Simulation summary

Crystal & Symmetry & System & Theory & Remark & Result & measured \\
\hline
LaIrZn & P$\bar{6}$2m & - & optB86b-vdW & - & density of states within about 0.2 eV of the Fermi energy 0.482 states/eV per atom & - \\
Pb$_{4}$CdSe$_{2}$Te$_{3}$ & I4mm & - & HSE06 & - & D$_{calc}$ 7.840 g/cc; mean nearest-neighbour distance 3.032 Å; unit cell dimension a 4.467 Å; lattice constant c 31.45 Å; ⟨d⟩ from the Cd site to its 6 NNs 3.096 Å & - \\
KBaTa$_{2}$O$_{6}$ & Fm$\bar{3}$m & - & PBEsol & without LO-TO splitting & highest-frequency Γ mode without LO–TO splitting 821 cm⁻¹ & - \\
Fe3Sn & P63/mmc & on the lattice of Fe3Ga & PBEsol & - & mean nearest-neighbour distance 2.429 Å; ⟨d⟩ from the Sn site to its 12 NNs 2.567 Å & - \\
HgRhF$_{6}$ & R$\bar{3}$ & - & PBEsol & - & density of states within about 0.2 eV of the Fermi energy 0.766 states/eV per atom; spin polarization near the Fermi level -94.78 %; maximum spin magnetic moment on a single atom 0.570 Bohr magnetons & - \\
TlSeS & P2$_{1}$/c & under an applied pressure of 6 GPa & r2SCAN+D3(BJ) & doubtful: the gap is so narrow that the bands may be crossed or inverted & calculated lowest direct bandgap 0.533 eV & - \\
NbIr & P2/m & - & BLYP & - & density of states within about 0.2 eV of the Fermi energy 0.984 states/eV per atom & - \\
Fe$_{5}$Al$_{3}$ & Cmmm & [001] axis strained uniaxially by +0.75% & HSE06 & doubtful: the cells may be in different spin or electronic states, so their differences needn't come from the stated change & density of states within about 0.2 eV of the Fermi energy 0.287 states/eV per atom; spin polarization near the Fermi level -17.31 %; maximum spin magnetic moment on a single atom 2.925 Bohr magnetons & - \\
Hf3PdCoAgAl3 & P-6 & - & BEEF-vdW & - & enthalpy of formation -0.45 eV atom⁻¹ & - \\
VPd5As & P4/mmm & - & PBEsol & - & density of states within about 0.2 eV of the Fermi energy 0.845 states/eV per atom; spin polarization near the Fermi level 61.60 %; maximum spin magnetic moment on a single atom 1.586 Bohr magnetons; magneto-crystalline anisotropy energy per atom (positive values indicate an easy axis) 0.040 meV per atom; K$_{u}$ 0.421 MJ/m³; μ$_{orb}$ of the most magnetic element 0.025 Bohr magnetons & - \\
CdI2-type zirconium ditelluride & - & [11$\bar{2}$0] axis strained uniaxially by -1% & v2-sregTM & - & density of states within about 0.2 eV of the Fermi energy 0.281 states/eV per atom; Fermi-surface average of v$_{F}$ 4.163 10⁵ m/s & - \\
MnP-type NiSi & Pnma & +6.75% shear strain between [001] and [010] & MACE-MPA-0 (machine-learned potential) & - & strain energy 18.27 meV per atom; σ$_{shear}$ 7.065 GPa & - \\
TaCo & P4/nmm & lattice parameters set to TaRh values & PBEsol & - & density of states within about 0.2 eV of the Fermi energy 1.324 states/eV per atom; Fermi-surface average of v$_{F}$ 2.262 10⁵ m/s; spin polarization near the Fermi level -52.76 %; maximum spin magnetic moment on a single atom 0.698 Bohr magnetons & - \\
tantalum arsenide & I4$_{1}$md & - & PET-OMat-S (machine-learned potential) & - & average volume per atom 17.6 A^3/atom & - \\
KInS$_{2}$ & Pccn & lattice parameters set to AgInS$_{2}$ values & r2SCAN & doubtful: a control may not isolate what it is meant to, or may not be quite as described & absorption edge at α = 10 μm⁻¹ 3.521 eV; reflectance R at λ = 589 nm 18.49 %; real part of the complex refractive index at 589 nm 2.509; imaginary part of the refractive index at 589 nm 0.018; real part of the complex refractive index at 193 nm 2.145; imaginary part of the refractive index at 193 nm 1.597 & - \\
rocksalt barium oxide & - & +4.5% [001]/[110] shear strain & sX-LDA & doubtful & hole effective mass (harmonic mean over directions) 0.911 m0 & - \\
MoRu$_{2}$Al$_{6}$ & Fmmm & - & PBEsol & - & enthalpy of formation -0.45 eV atom⁻¹ & - \\
infinite-layer LaNiO$_{2}$ & - & under an applied pressure of 5 GPa & HSE06 & - & net spin moment 0.24 Bohr magnetons per atom & - \\
PbGe8Si3 & P3m1 & - & MS1 & - & calculated energy band gap 0.00 eV & - \\
Ti$_{8}$GaC$_{4}$ & I4/m & - & PET-OMAD-S (machine-learned potential) & - & enthalpy of formation -0.75 eV atom⁻¹ & - \\
open-framework silicon (Si24) & Cmcm & [001] axis strained uniaxially by +1.6% & HSE06 & - & electron band mass 0.29 m0 & unstrained Si (phase not stated): electron mass 0.19 m_e (lowest value of the anisotropic mass) \\
ordered In$_{0.4}$Al$_{0.6}$P$_{0.8}$Sb$_{0.2}$ & Cm & - & r2SCAN & - & average volume per atom 24.0 A^3/atom & - \\
Sr4SnGeO8 & Cmmm & - & MACE-MPA-0 (machine-learned potential) & without LO-TO splitting & highest-frequency Γ mode without LO–TO splitting 732 cm⁻¹ & - \\
RbK2P & P4/mmm & P4/mmm order with 67% unlike pairs & HSE06 & - & calculated energy band gap 0.00 eV & - \\
ordered In$_{0.5}$Ga$_{0.5}$P & P3m1 & - & optB88-vdW & - & average volume per atom 24.1 A^3/atom & - \\
Ni5Co2Cu4 & Cm & - & HSE06 & - & density of states within about 0.4 eV of the Fermi energy 0.296 states/eV per atom; spin polarization near the Fermi level -26.98 %; maximum spin magnetic moment on a single atom 2.207 Bohr magnetons & - \\
Au$_{3}$Cu & Pmmn & - & HSE06 & - & average volume per atom 16.3 A^3/atom & Au3Cu (Pm-3m): volume 17.07 Å³/atom (diffraction) \\
NbHfPt2Te8 & C2/m & - & rVV10 & - & enthalpy of formation -0.42 eV atom⁻¹ & - \\
Ir$_{2}$As$_{3}$N & P2$_{1}$ & - & BLYP & - & electron band mass 0.31 m0 & - \\
niobium trisulfide-I & - & - & HSE06+D3 & - & calculated energy band gap 1.17 eV & band gap 1.0 eV (photoconduction edge) \\
MnNiSi$_{4}$ & P4/mmm & - & PBEsol & - & enthalpy of formation -0.38 eV atom⁻¹ & - \\
Na$_{2}$AgRhCl$_{6}$ & Fm$\bar{3}$m & - & HSE06 & - & D$_{calc}$ 3.171 g/cc; mean nearest-neighbour distance 2.601 Å; unit cell dimension a 9.945 Å; ⟨d⟩ from the Na site to its 12 NNs 3.519 Å & - \\